First-principles data

With r2SCAN+rVV10, we obtain for Bi2InS4F [C2/m] (remark: has imaginary modes) a minimum phonon frequency (negative if imaginary) of -105 cm^-1 and a phonon cutoff frequency of 347 cm^-1.
With DFT (r2SCAN), we obtain for double perovskite strontium aluminum tantalate [No. 225] an average linear coefficient of thermal expansion (CTE) at 1000 K of 9.4 ppm/K and an average linear coefficient of thermal expansion (CTE) at 1300 K of 9.5 ppm/K.
Experiment gives Sr3UO6 (P21/c) a volume of 16.09 Å³/atom (diffraction). Calculations on monoclinic tristrontium uranate [No. 14] with DFT (r2SCAN) yield a mean atomic volume of 16 A^3/atom.
With r2SCAN+U and HSE06, we obtain for Er2Co(SO4)2(TeO3)2 [P-1] an electronic dielectric constant of 3.19, a lattice contribution to the static dielectric constant of 5.43, a refractive index (RI) of 1.79, a double refraction of 0.100, a reflectance in the transparent region below the gap of 0.080 and an αel of 28.3 Å³ per formula unit.
With hybrid DFT (HSE06), we obtain for trigonal Ca1 Cu1 F6 Sr1 [No. 163] an electronic dielectric constant of 2.06, a refractive index (RI) of 1.44, a double refraction of 0.025, a reflectance in the transparent region below the gap of 0.032 and an αel of 8.67 Å³ per formula unit.
With HSE06 + spin-orbit coupling, we obtain for electron transport in monoclinic ordered Mg0.5Cd0.5O [No. 8] a thermoelectric power (TEP) at 900 K with doping of 1e+18 per cubic centimetre of -483 μV K⁻¹, a thermoelectric power (TEP) at 900 K with doping of 1e+19 per cubic centimetre of -288 μV K⁻¹ and a thermoelectric power (TEP) at 900 K with doping of 1e+20 per cubic centimetre of -119 μV K⁻¹.
With DFT (r2SCAN), we obtain for hexagonal As3 Pd6 Sr2 [No. 189] a high-energy cut-off of the phonon spectrum of 29 meV.
Calculations on monoclinic Mg1 Mn1 O6 Y2 [No. 14] with r2SCAN+U yield a r.m.s. amplitude of vibration of yttrium parallel to the a axis at 298 K of 0.066 Å, an rms displacement u_rms of Y along [010] at T = 298 K of 0.061 Å, a u_rms of Y along c at 298 K of 0.066 Å, a r.m.s. amplitude of vibration of magnesium parallel to the a axis at 298 K of 0.066 Å, an rms displacement u_rms of Mg along [010] at T = 298 K of 0.066 Å and a u_rms of Mg along c at 298 K of 0.062 Å.
With DFT (r2SCAN), we obtain for delafossite CuRhO2 [R-3m] (at 600 K) a wavenumber below which vibrational modes carry 50% of the heat current of 122 cm^-1 and a wavenumber below which vibrational modes carry 90% of the heat current of 236 cm^-1.
With DFT (r2SCAN), we obtain for orthorhombic Ca2 S3 Sr1 [No. 71] a F_vib(50 K) of 34 meV/atom, a F_vib(100 K) of 32 meV/atom, a F_vib(200 K) of 16 meV/atom, a F_vib(298 K) of -11 meV/atom, a F_vib(600 K) of -134 meV/atom and a F_vib(1000 K) of -357 meV/atom.
Calculations on trigonal Ge4 O9 Sr1 [No. 150] with DFT (r2SCAN) yield an ordinary refractive index of 1.792 and a refractive index for polarisation parallel to the c-axis of 1.790.
With DFT (r2SCAN), we obtain for cubic Co1 Mn1 Sn1 Ti1 [No. 216] (at 600 K) a force from third-order IFCs as % of that from second-order IFCs at classical thermal displacements of 26, a percent of heat-carrying phonon scattering due to four-phonon processes of 13 and a percentage contribution of tunneling to thermal conductivity of 18.